At the revPBE+D3(BJ) level, an InCuSSe(010) slab (Cc) (8.1 Å slab) (remark: doubtful: it includes the strain energy of another functional's geometry) shows a surface energy of 0.73 J/m².
At the HSE06@PBE level, the (10-10) surface of wurtzite GaN (P63mc) (8.4 Å film) shows a calculated band gap of 2.65 eV. In the lab, bulk GaN (P63mc) shows a band gap of 3.39 eV (bulk).
According to r2SCAN+D3(BJ), a freestanding sheet of CdCl2 (R-3m) (2-layer stack) has a calculated smallest direct gap of 4.485 eV. In the lab, bulk CdCl2 (R-3m) shows a band gap of 6.4 eV (single crystal, near-normal-incidence reflectance).
According to HSE06, a wurtzite ZnS(10-10) slab (6.5 Å slab) has an electron affinity of 2.86 eV. Measurements on ZnS (phase not stated) find an electron affinity of 3.9 eV (300 K).
According to optB88-vdW, a neutral Pt-on-Se antisite (site 2 of 4) in Pt5S2Se8 (P-3m1) (45-atom cell) has a density of states within about 0.4 eV of the Fermi level of 0.211 states/eV per atom.
According to LDA, ScSbGe2Se5 (P3m1) has a mean electron effective mass of 0.60 electron masses.
At the BLYP level, a ZrO2(100) slab (P42/nmc) (9.0 Å slab) shows an ionization potential of 4.95 eV.
At the r2SCAN level, a dhcp Co(0001) slab (P63/mmc) (4.0 Å slab) (remark: doubtful: it includes the strain energy of another functional's geometry) shows a surface energy of 2.23 J/m². Experiment gives Co (phase not stated) a mean surface energy of 1.95 J/m² (at melting point).
At the r2SCAN level, I replacing Te (ITe) (next to 2 Ag and 4 Sc) in Sc2AgNaTe4 (P4/mmm) (site fraction 1/16) shows a lattice constant a of 6.024 Å, a lattice constant c of 5.928 Å, a mean distance from the doped site to its 6 nearest neighbours of 3.149 Å and a change in volume per atom of 0.977 %.
According to RPBE, a MnP-type NiSi(100) slab (7.7 Å slab) has a density of states within about 0.2 eV of the Fermi level of 0.551 states/eV per atom.
According to PBE, a Ga4InAs3Sb2(010) slab (Imm2) (4.3 Å slab) has an electron affinity of 4.06 eV.
According to PBEsol, the (10-10) surface of TiMoN2 (P-3m1) (9.8 Å film) has a mean distance to the nearest neighbour of 2.076 Å, a distance between the film's outermost nuclei of 8.599 Å and a shortest distance between two atoms of 1.970 Å.
At the SCAN level, a Ga3AsSb2(100) slab (I-4m2) (8.5 Å slab) (remark: doubtful: it includes the strain energy of another functional's geometry) shows a surface energy of 0.60 J/m².
At the PBEsol level, Ga2In2Sb3P (Fmm2) shows a formation energy of -0.11 eV per atom.
At the PBEsol level, a Tl2Ag2AsCl(100) slab (Pmn21) (9.2 Å slab) (remark: doubtful: it includes the strain energy of another functional's geometry) shows a surface energy of 0.31 J/m².
At the r2SCAN level, Se replacing P (SeP) in MoP (P3m1) (site fraction 1/18) shows a lattice constant a of 3.246 Å, a lattice constant c of 3.188 Å, a mean distance from the doped site to its 6 nearest neighbours of 2.513 Å and a change in volume per atom of 0.824 %.